Formula, Symmetry, System, Functional, Remark, Result, experiment
Lu2O2S, P-3m1, on the lattice of Sc2O2S, LAK, -, calculated band gap 3.96 eV, "Lu2O2S (P-3m1): optical gap = 4.48 eV (at an unstated temperature, by diffuse reflectance, on a powder)"
BaSrPb₂O₆, "Imm2, No. 44", -, PBEsol+D3(BJ), -, volume 15.3 Å³/atom, -
MnCaSe₂, "R-3m, No. 166", -, hybrid DFT (HSE06), not the ground state, calculated band gap 2.04 eV, -
Ga2AlBN4, P-42m, -, PBEsol+D3, -, calculated smallest direct gap 2.764 eV, -
Rb₂Cu₂HfS₄, "C222, No. 21", uniaxial strain ε = +1.5% along [001], DFT (r2SCAN), -, volume 24.4 Å³/atom, -
In3Al3P2Sb4, P3m1, -, DFT-LDA, -, volume 28.0 Å³/atom, -
Li3N, Pm-3m, -, hybrid DFT (HSE06), -, calculated band gap 1.67 eV, Li3N (P6/mmm): band gap = 2.2 eV (300 K)
MgAgVO4, I-4, -, DFT (PBEsol), -, calculated band gap 1.93 eV, -
La₂SSe₂, "Immm, No. 71", -, DFT (r2SCAN), -, lowest optical phonon at the zone centre (negative if imaginary) 72.21 cm⁻¹; mean lattice thermal conductivity at 300 K 4.812 W/(m K); mean lattice thermal conductivity at 300 K with a single isotope of each element 4.861 W/(m K), -
BaCu2GeS3Se, P1, -, vdW-DF-cx, -, hole mass (harmonic mean over directions) 0.863 m_e, -
Au₂AgSn₂, "P3m1, No. 156", -, hybrid DFT (HSE06), -, calculated band gap 0.00 eV, -
Sr₂HgP₂, "I4/mmm, No. 139", -, SOGGA, -, volume 29.8 Å³/atom, -